Calculated properties

LuAuSn [P6$_{3}$mc] (1.5 GPa) was studied in DFT-PBE, where its density of states at the Fermi level equals 0.146 states/eV per atom. lanthanum lutetium oxide [R$\bar{3}$c] was studied in DFT-PBE (remark: without LO-TO splitting), where its ω$_{max}$(Γ) equals 627 1/cm. Ge$_{3}$Si [P$\bar{6}$m2] was studied in Tersoff (force field), where its cell volume per atom equals 21.9 Å^3/atom. β-trisilicon tetranitride ((11$\bar{2}$0) plane strained biaxially by +0.75%) was studied in GFN1-xTB (tight binding), where its calculated direct band gap equals 5.213 eV. Experiment gives unstrained Si3N4 (cubic spinel, Fd-3m) a band gap of 4.8 eV (powder, soft X-ray absorption and emission spectroscopy). Within DFT (LDA), AlBa$_{2}$NbO$_{6}$ [P4/mmm] (remark: doubtful: the gap is so narrow that the bands may be inverted) is found to have a directional harmonic mean hole mass ⟨1/m$_{h}$*⟩⁻¹ of 1.345 m₀. Se$_{5}$Te [C2] (under biaxial strain of +3% in the (010) plane, other dimensions fixed) was studied in PBE+D3(BJ), where its ΔE vs. the undeformed cell equals 11.75 meV/atom and its mean in-plane stress (negative in compression) equals 2.329 GPa. Within PW91, CoRuSi4 [I41/amd] is found to have a calculated energy gap of 0.00 eV. Within DFT (LDA), Ta$_{2}$Nb$_{2}$Si$_{3}$Ge [Pm] ((001) plane strained biaxially by -1.5%) is found to have a near-Fermi-level density of states (DOS, window half-width ≈ 0.2 eV) of 0.368 states/eV per atom. alpha-trizinc diphosphide was studied in DFT (LDA), where its cell volume per atom equals 17.5 Å^3/atom. Experimentally, it has a volume of 18.59 Å³/atom (diffraction). Within GW (G0W0 from PBE), carbon [Fd$\bar{3}$m] is found to have a calculated energy gap of 5.52 eV. In experiments on C (Fd-3m), the band gap is 5.4 eV (diamond, 300 K). MgZn$_{3}$O$_{4}$ [P3m1] ((0001) plane strained biaxially by +0.8%) was studied in DFT-PBEsol, where its cell volume per atom equals 11.9 Å^3/atom. Within DFT-PBE, an atomically thin sheet of TaWS$_{4}$ (biaxial in-plane strain ε = +1.2%) (remark: without LO-TO splitting) is found to have an ω$_{max}$(Γ) of 386 1/cm.